Calculated properties

formula & symmetry & system & theory & atomic volume [A^3/atom] & observed \\
\hline
scheelite lutetium niobate & - & at 5 gigapascals & DFT-r2SCAN & 12 & - \\
TiVSi4 & F222 & -1% biaxial strain in the (100) plane & DFT-PBEsol & 13 & - \\
Ta2W2Se7Te & P3m1 & - & rev-vdW-DF2 & 22 & - \\
Pb7S4Se3 & R-3m & R-3m ordering, 14% unlike pairs & DFT (LDA) & 27 & - \\
Li4NCl & R-3m & -2% biaxial strain in the (0001) plane & DFT-PBEsol & 12 & - \\
GaSc3YN5 & R3m & - & DFT-PBEsol & 11 & - \\
cesium lead bromide & I4/mcm & - & DFT-r2SCAN & 40 & CsPbBr3 (Pnma): volume 39.66 Å³/atom (293 K, diffraction) \\
Si2C3 & R3m & at 3 GPa & DFT-PBEsol & 9 & - \\
SnSeTe & P3m1 & - & DFT (LDA) & 26 & - \\
CuO & P4/nmm & - & rev-vdW-DF2 & 12 & CuO (C2/c): volume 10.11 Å³/atom (diffraction) \\
TiNbRuCo & P4mm & - & DFT-PBE & 15 & - \\
CsTlClF2 & Imm2 & - & PET-MAD-S 1.6 (machine-learned potential) & 26 & - \\
Si4GeC3 & P-43m & ε_biax = +2% in the (001) plane & CHGNet 0.3.0 (machine-learned potential) & 13 & - \\
Zr2Pb4Sb2O13 & Imm2 & uniaxially strained by -1.2% along [100] & DFT-r2SCAN & 14 & - \\
Cd2SrO3 & Cmmm & - & CHGNet 0.3.0 (machine-learned potential) & 17 & - \\
HgZn3Se2Te2 & Pmm2 & - & PET-MAD-S 1.6+D3(BJ) (machine-learned potential) & 27 & - \\